First-principles data

| Formula | Space group | Theory | Remark | Calculated band-gap energy [eV] | observed |
|---|---|---|---|---|---|
| TiCs2I4Cl2 | C2/m | DFT-HSE06 | - | 2.0 | - |
| Ga2Au3Mg2 | C2/m | DFT-r2SCAN | - | 0.0 | - |
| layered Li2MnO3 | C2/m | DFT-HSE06 | - | 4.2 | band gap = 2.17 eV (powder, diffuse reflectance) |
| Rb3Nd2HoTe6 | C2/m | DFT-HSE06 | 4f levels left out | 1.9 | - |
| CH10AlFN2O6P2 | Cmcm | r²SCAN+rVV10 | - | 6.2 | - |
| ThInTlCl6 | P-31c | DFT-HSE06 | - | 4.5 | - |
| Cd2La3Sb3O14 | R-3m | DFT-HSE06 | - | 3.7 | - |
| CuSr3Ge2 | Pnma | DFT-r2SCAN | - | 0.0 | - |